Compound  Space group  System  observed  Functional  Remark  Result
MnTiO3  Pnma  -  MnTiO3 (R-3): ordered moment = 4.529 μB (for Mn, 5 K, neutron powder diffraction)  AK13  not the ground state  maximum local spin moment 4.608 Bohr magnetons
zircon gadolinium orthovanadate  -  +0.75% biaxial strain in the (100) plane  -  HSE  -  maximum local spin moment 6.844 Bohr magnetons
chromium silicon tritelluride (CrSiTe3)  No. 148  -  ordered moment = 2.86 μB (layered rhombohedral, single crystal, for Cr, 2 K, dc magnetization)  mBJ  -  maximum local spin moment 2.921 Bohr magnetons
UAuP2  I4/mmm  -  -  HSE  doubtful  maximum local spin moment 1.774 Bohr magnetons
gallium iron oxide (FeGaO3)  No. 194  spins up-down-up-down  FeGaO3 (Pc2_1n, Pna21): ordered moment = 4.5 μB (for Fe, Fe2 site)  LDA+U  -  maximum local spin moment 4.284 Bohr magnetons; energy referenced to the calculation started from parallel spins -1.914 meV per Fe atom
chromium(V) fluoride (CrF5)  No. 12  on the lattice of MoF5  -  LDA  -  maximum local spin moment 0.917 Bohr magnetons
Cr2CdC  Cm  spins 120° spiral  -  rVV10  doubtful  maximum local spin moment 0.016 Bohr magnetons
FePd2Cu  I4/mmm  spins up-down-up-down  -  GGA-PBEsol  -  maximum local spin moment 3.172 Bohr magnetons; energy referenced to the calculation started from parallel spins 148.2 meV per Fe atom; density of states within about 0.4 eV of the Fermi energy 0.824 states/eV per atom
CrPt2In intermetallic  No. 123  -  -  HSE  doubtful: the run may have ended in a false, metastable or unconverged electronic or spin state  maximum local spin moment 3.787 Bohr magnetons
nickel orthogermanate (Ni2GeO4)  No. 227  at 7.5 GPa  Ni2GeO4 (spinel, Fd-3m) at ambient pressure: ordered moment = 2.2 μB (for Ni, neutron diffraction)  WC  -  maximum local spin moment 1.571 Bohr magnetons
Co2BiSbO6  No. 148  -  -  HSE  -  maximum local spin moment 2.692 Bohr magnetons
strontium nickel fluoride SrNi2F8  No. 97  -  -  r²SCAN  -  maximum local spin moment 1.000 Bohr magnetons
FePd4Au intermetallic  No. 47  spins parallel  -  WC  -  maximum local spin moment 3.217 Bohr magnetons
NaFeH3  P63/mmc  spins parallel  -  LDA  doubtful: the result may have an error that comes from the set-up or the analysis  maximum local spin moment 1.249 Bohr magnetons
titanium vanadium selenide Ti2VSe6  No. 12  -  -  HSE  -  maximum local spin moment 1.664 Bohr magnetons
Y5Rh2O12  C2/m  -  -  GGA-PBEsol  doubtful: the smearing may have much effect on the result  maximum local spin moment 0.676 Bohr magnetons
C6H23N3NiO7Se  No. 2  on the lattice of C6H23N3NiO7S  -  rVV10+U  -  maximum local spin moment 1.750 Bohr magnetons
CrPSe3  C2/m  -  -  HSE  -  maximum local spin moment 3.183 Bohr magnetons
K2H4FeS2O10  No. 2  -  -  GGA-PBEsol  -  maximum local spin moment 3.588 Bohr magnetons
β-oxygen  No. 166  +1% biaxial strain in the (0001) plane  -  r²SCAN  -  maximum local spin moment 0.653 Bohr magnetons
magnesium vanadium oxide MgVO3  No. 63  -  -  mBJ  -  maximum local spin moment 0.922 Bohr magnetons
bismuth chromium iodide BiCrI6  No. 5  -  -  LDA  -  maximum local spin moment 3.033 Bohr magnetons
K2MnGeF6  No. 148  -1% biaxial strain in the (0001) plane  -  r²SCAN  -  maximum local spin moment 4.581 Bohr magnetons; energy relative to the unstrained structure 1.140 meV/atom; mean in-plane stress σ∥ (positive = tensile) -0.959 GPa
zirconium vanadium telluride ZrV2Te4  No. 8  -  -  r²SCAN  -  maximum local spin moment 2.455 Bohr magnetons
KFeO6I  No. 149  at 5 GPa  -  r²SCAN  -  maximum local spin moment 1.794 Bohr magnetons; median optical excitation energy 5.249 eV
MnPt2Se6  C2/m  spins alternating (110) planes  -  HSE  -  maximum local spin moment 3.727 Bohr magnetons
Pt2FeNi2Si2  C2/m  spins parallel  -  LDA (VWN)  -  maximum local spin moment 1.664 Bohr magnetons
C4H14Cl2CoN2O6  No. 14  -  -  PBEsol+SOC  -  maximum local spin moment 2.573 Bohr magnetons; maximum absolute local orbital moment 0.224 Bohr magnetons
SrCaIrGaO6  No. 8  +1% uniaxial strain along [001]  -  r²SCAN  -  maximum local spin moment 1.103 Bohr magnetons; energy relative to the unstrained structure 0.733 meV/atom; uniaxial stress (+ tensile, − compressive) 2.203 GPa
langasite Ba3Fe3Si2TaO14  -  spins parallel  -  r²SCAN  -  maximum local spin moment 3.750 Bohr magnetons
manganese palladium platinum oxide MnPdPtO6  No. 162  -  -  r²SCAN  not the ground state  maximum local spin moment 3.044 Bohr magnetons
Mn2GeSe4  No. 121  -  -  GGA-PBEsol  -  maximum local spin moment 3.883 Bohr magnetons; magnetocrystalline anisotropy per atom (positive favours an easy axis over an easy plane) -0.107 meV/atom; magnetocrystalline anisotropy energy density (positive for an easy axis) -0.717 MJ/m³; orbital contribution to the magnetic moment of the most magnetic element 0.016 Bohr magnetons